| Formula | Symmetry | Case | expt. | Method | Remark | Result |
|---|---|---|---|---|---|---|
| GaSb3N3As | #156 | - | - | PBEsol | doubtful: the gap is so narrow that the bands may be crossed or inverted | calculated direct gap Eg,dir 0.112 eV |
| cubic Mn3Ga | #225 | - | - | MACE-MPA-0 (machine-learned potential) | without LO-TO splitting | highest-frequency Γ mode without LO–TO splitting 224 cm-1 |
| fcc gold | - | biaxially strained by -3% in the (111) plane | unstrained Au (Fm-3m): band gap = 0 eV (a metal, no gap) | N12 | - | calculated energy band gap 0.0 eV |
| MgGd3O | #221 | - | - | PBEsol | not the ground state | lowest optical phonon frequency at Γ (imaginary shown as negative) 89.55 cm-1 |
| Ga2AlPAs2 | #119 | - | - | PBEsol | - | vt (polycrystal) 3.186 km/s; θD from elastic constants 376.7 K |
| K2BaMo2O8 | #166 | +2% strain along the [1-100] axis, no transverse cell relaxation | - | HSE06+BSE | - | electron–hole binding energy of the lowest direct excitonic state 2.662 eV; lowest optically allowed excitonic transition energy 3.684 eV; refractive index at 589 nm including excitonic effects 1.833 |
| Lu2OSeF2 | #166 | (11-20)-plane biaxial strain: +2%, cell clamped out of plane | - | r2SCAN | doubtful: two programs disagree under PBEsol | strain energy per atom 9.714 meV atom⁻¹ |
| InAl2P3 | #156 | at p = 3 GPa | - | r2SCAN | - | atomic volume 21 Å3/atom |